{"formula": "copper selenite (CuSeO₃)", "sg": "P2₁/m, No. 11", "xc": "DFT (PBEsol)", "magnetic moment [μB per atom]": 0.09, "measured": "CuSeO3 (Pnma): saturation moment per atom = 0.14 μB (powder, magnetometry)"}
{"formula": "Cd₃HgSb₄As₄", "sg": "R3m, No. 160", "case": "+4.5% equibiaxial strain in (0001)", "xc": "DFT (PBEsol)", "lowest optical-branch frequency at the BZ center (negative for an imaginary mode) [cm-1]": 30.80}
{"formula": "InSnSb", "sg": "P3m1, No. 156", "xc": "SevenNet-0 (machine-learned potential)", "ΔE_f [eV atom⁻¹]": -0.02}
{"formula": "HfRuI6", "sg": "P-31m", "case": "+0.75% biaxial strain in the (0001) plane", "xc": "DFT-LDA", "lowest optical-branch frequency at the BZ center (negative for an imaginary mode) [cm-1]": -54.77}